Simulation summary

vdW-DF2 predicts that Sr₂PtP (space group Amm2, No. 38) has a volume of 28.4 Å³ per atom.
vdW-DF-C09 predicts that TiIrRuCu (space group Pmmm, No. 47) has a density of states within about 0.2 eV of the Fermi level of 1.007 states/eV per atom and a mean Fermi velocity of 3.110 10⁵ m/s.
PBEsol+SOC predicts that BaLaCu₂Sn₂ (space group P-3m1, No. 164) has a density of states within about 0.2 eV of the Fermi level of 0.451 states/eV per atom.
DFT (PBEsol) predicts that ZrTaNb (space group P3m1) has a bulk modulus of 151 GPa.
DFT (r2SCAN) gives TiAu4Al (space group Cmmm) a formation energy of -0.43 eV per atom.
DFT (r2SCAN) gives Cd₂AsP₃ (space group C2, No. 5) an electron effective mass of 0.29 electron masses.
DFT (r2SCAN) gives MgZnSe₂ (space group P3m1, No. 156) (uniaxial [0001] strain of -1%) a lattice constant a of 4.112 Å, a lattice constant c of 6.655 Å, a density of 4.220 g/cm³, a mean distance to the nearest neighbour of 2.480 Å, a shortest distance from Zn to its first shell of neighbours of 2.450 Å and a longest distance from Zn to its first shell of neighbours of 2.495 Å.
SCAN predicts that LiAgAl₂Se₄ (space group I-42m, No. 121) (remark: doubtful) has a hole mass (harmonic mean over directions) of 0.946 m_e.
DFT (LDA) gives ZnP2 (space group P63/mmc) (remark: without LO-TO splitting) a highest zone-center phonon of 401 cm⁻¹.
hybrid DFT (HSE06) predicts that Au₂Sn (space group P4/nmm, No. 129) has a density of states within about 0.2 eV of the Fermi level of 0.291 states/eV per atom.
GFN1-xTB (tight binding) gives Ti7Au (space group P4/mmm) a shear modulus (Hill average) of 61.45 GPa, a Young's modulus (Hill average) of 162.1 GPa, an elastic constant C11 of 237.3 GPa, an elastic constant C12 of 95.47 GPa, an elastic constant C13 of 115.9 GPa and an elastic constant C33 of 216.8 GPa.
DFT (r2SCAN) gives Mg₂Pb₃S₅ (space group R-3m, No. 166) a lattice constant a of 3.979 Å, a lattice constant c of 50.20 Å, a density of 6.010 g/cm³ and a mean distance to the nearest neighbour of 2.811 Å.
DFT (r2SCAN) predicts that Ta₂Se₃ (space group P2₁/m, No. 11) (under biaxial strain of -3% in the (010) plane) has a lowest optical phonon at the zone centre (negative if imaginary) of 72.47 cm⁻¹.
DFT (PBEsol) predicts that Be₂AsP₇ (space group P1, No. 1) (remark: doubtful: the gap is so narrow that the bands may be inverted) has a hole mass (harmonic mean over directions) of 0.259 m_e.
hybrid DFT (HSE06) predicts that Al₄N₃As (space group Pmm2, No. 25) has a lowest optical phonon at the zone centre (negative if imaginary) of 129.7 cm⁻¹.
hybrid DFT (HSE06) predicts that Al₃B₂As₅ (space group Imm2, No. 44) (under biaxial strain of -1.5% in the (100) plane) has a longest distance from As to its first shell of neighbours of 2.424 Å and a strain normal to the (100) plane of 0.781 %.
GAM predicts that WAlO₄ (space group C2/m, No. 12) has a formation energy of -1.91 eV per atom.
HSEsol gives Sc3Os2Au (space group P4/mmm) a calculated band gap of 0.00 eV.
DFT (PBEsol) gives ZrCoNiSi₂ (space group I-4m2, No. 119) (uniaxial [001] strain of +2%) a density of states within about 0.2 eV of the Fermi level of 0.770 states/eV per atom, a largest spin moment on one atom of 0.000 μB, an energy relative to the unstrained cell of 2.692 meV/atom and a uniaxial stress, positive in tension of 3.359 GPa.
N12 predicts that zincblende cadmium selenide (space group F-43m, No. 216) (uniaxial [110] strain of +1.5%) has a lowest optical phonon at the zone centre (negative if imaginary) of 158.8 cm⁻¹.
hybrid DFT (HSE06) predicts that TlNbO₄ (space group Pnc2, No. 30) (cell parameters taken from InNbO₄) has a calculated smallest direct gap of 3.843 eV.
hybrid DFT (HSE06) gives AuCd-type MoIr (under biaxial strain of +1% in the (001) plane) a density of states within about 0.2 eV of the Fermi level of 0.522 states/eV per atom, a mean Fermi velocity of 6.708 10⁵ m/s, an energy relative to the unstrained cell of 6.588 meV/atom and a mean in-plane stress, positive in tension of 7.171 GPa.
In experiments on Ta2O5 (Amm2), the band gap is 4.0 eV (powder, diffuse reflectance). DFT (LDA) predicts that tantalum pentoxide (space group Cmmm, No. 65) has a calculated smallest direct gap of 2.733 eV.
DFT (r2SCAN) predicts that K₄H₃F (space group I4/mmm, No. 139) has an electron effective mass of 0.81 electron masses.